Computed values

With DFT (PBEsol), we obtain for orthorhombic Cs₂CuNbSe₄ in Fddd, orthorhombic (at 1.5 GPa) a volume per atom of 30.1 Å³ per atom. When Cs2CuNbSe4 (Fddd) at ambient pressure is measured, the volume is 33.39 Å³/atom (293 K, diffraction).
With DFT (PBEsol), we obtain for rhombohedral ordered In₀.₅Ga₀.₅As₀.₅Sb₀.₅ in R3m, rhombohedral (+0.75% uniaxial strain along [11-20]) a lattice constant a of 4.313 Å, a c lattice constant of 21.09 Å, a crystal density of 5.561 g/cm^3, an average distance from each atom to its closest neighbor of 2.548 Å, a shortest Sb–neighbor distance in the first coordination shell of 2.644 Å and a distance from antimony to the furthest atom in its first coordination sphere of 2.823 Å.
With DFT (PBE), we obtain for PtPdF8 in C2 (-0.5% uniaxial strain along [100]) a strain energy Es of 0.069 meV/atom and a uniaxial tensile stress (negative in compression) of -0.172 GPa.
Calculations on h-boron nitride in P6₃/mmc, hexagonal (-2% biaxial strain in the (0001) plane) with rev-vdW-DF2 yield an average in-plane stress (tensile positive) of -23.94 GPa.
With DFT (PBEsol), we obtain for cobalt chromite spinel (-1.6% biaxial strain in the (001) plane) a volume per atom of 10.1 Å³ per atom. As measured, unstrained CoCr2O4 (Fd-3m) has a volume of 10.34 Å³/atom (diffraction).
With HSE06@PBE, we obtain for a sheet of Bi2Te3 an ionisation energy of 5.69 eV.
With DFT (PBEsol), we obtain for rhombohedral SnTe (tin(II) telluride) in R3̄m, rhombohedral (on the lattice of GeTe) (remark: without LO-TO splitting) a maximum zone-center phonon frequency (no LO-TO splitting) of 108 1/cm. In the lab, unstrained SnTe (rock salt, Fm-3m) shows a zone-centre TO phonon of 3.2 meV (4 K).
With PBEsol+D3(BJ), we obtain for trigonal Mg₃Zn₃STe₅ in P3m1, trigonal an electron effective mass of 0.14 mₑ.